DFT results

Within r2SCAN, CsCl-type RhGa is found to have an atomic volume of 14 Å³/atom. When it is measured, the volume is 13.55 Å³/atom (diffraction).

tetragonal Pb2MnO4 (P-421c, no. 114) was studied in PBEsol, where its lattice parameter a equals 12.756 Å and its unit cell dimension c equals 5.117 Å. Experimentally, Pb2MnO4 (P-421c) has a = 12.773, c = 5.142 Å (diffraction).

Within mTASK, orthorhombic Ba2YGaTe5 (Cmc21, no. 36) (at the r2SCAN+rVV10 geometry) is found to have a theoretical band gap Eg of 1.3 eV. In the lab, it shows a band gap of 1.08 eV (powder, diffuse reflectance).

Within optB86b-vdW, rhombohedral Sb is found to have an atomic volume of 31 Å³/atom. In experiments on it, the volume is 30.20 Å³/atom (diffraction).

rock-salt RbI (Fm-3m) was studied in vdW-DF3-opt2, where its c33 equals 33.1 GPa, its c44 equals 2.6 GPa and its c66 equals 2.6 GPa. Experiment gives it a C44 of 2.79 GPa (cubic, single crystal, 260 K).

tetragonal Co2B (I4/mcm, no. 140) was studied in r2SCAN, where its lattice parameter a equals 4.927 Å and its unit cell dimension c equals 4.268 Å. When it is measured, a = 5.01, c = 4.21 Å (CuAl2 type (C16)).

C-type Lu2O3 was studied in r2SCAN+rVV10, where its lattice parameter a equals 10.328 Å. Measurements on it find a = 10.39 Å (D5_3 (bixbyite type), diffraction).

orthorhombic LuFeO3 was studied in r2SCAN, where its theoretical smallest direct gap equals 1.67 eV. In experiments on it, the band gap is 2.06 eV (orthorhombic perovskite, powder, UV-vis absorbance).

zinc-blende HgSe was studied in OFR2, where its zone-center TO phonon frequency equals 121 cm⁻¹. In the lab, it shows a zone-centre TO phonon of 121 cm⁻¹ (cubic).

Within SCAN, scheelite-type CaWO4 is found to have a G (polycrystalline average) of 38.8 GPa, an effective isotropic Young modulus Y of 102 GPa, an aggregate Poisson's ratio of 0.316, a c11 of 159 GPa, a c12 of 65.4 GPa and a c13 of 60.0 GPa. As measured, it has a shear modulus of 37 GPa, a Young's modulus of 96 GPa, a Poisson's ratio of 0.31 (tetragonal, 293 K, Hill average of single-crystal elastic constants), a C11 of 143 GPa (single crystal, 293 K), a C12 of 55.4 GPa (single crystal, 293 K) and a C13 of 50.4 GPa (single crystal, 293 K).

Within HSE06+D3, cubic Fe3Si (Fm-3m, no. 225) (remark: in the listed cell's axes, as a mean over any domains of the calculated R-3m structure) is found to have a c11 of 195 GPa, a c12 of 114 GPa, a c13 of 114 GPa, a c33 of 195 GPa, a c44 of 155 GPa and a c66 of 155 GPa. Measurements on it find a C11 of 234.09 GPa (DO3), a C12 of 156 GPa (single crystal, 293 K, ultrasonic) and a C44 of 135 GPa (single crystal, 293 K, ultrasonic).

Within r2SCAN, rhombohedral TiF3 (R-3c) is found to have an atomic volume of 14 Å³/atom. Experimentally, TiF3 (R-3c) has a volume of 14.53 Å³/atom (diffraction).

VCo3 (P63/mmc) was studied in PBE, where its magnetization M equals 0.0 Bohr magnetons per atom.

argyrodite-type Ag7AsS6 was studied in RPBE, where its formation energy per atom equals -0.1 eV atom⁻¹. In experiments on Ag7AsS6 (P213), the formation enthalpy is -201 kJ/mol, or -0.149 eV per atom (by electromotive force measurements).

cubic TmZn (Pm-3m, no. 221) was studied in HSEsol, where its bulk modulus B equals 72 GPa. Experiment gives it a bulk modulus of 70.7 GPa (300 K).

Within RPBE, Dy2O3 (Ia-3) is found to have a lattice parameter a of 10.763 Å. In experiments on it, a = 10.667 Å (cubic C-type (bixbyite)).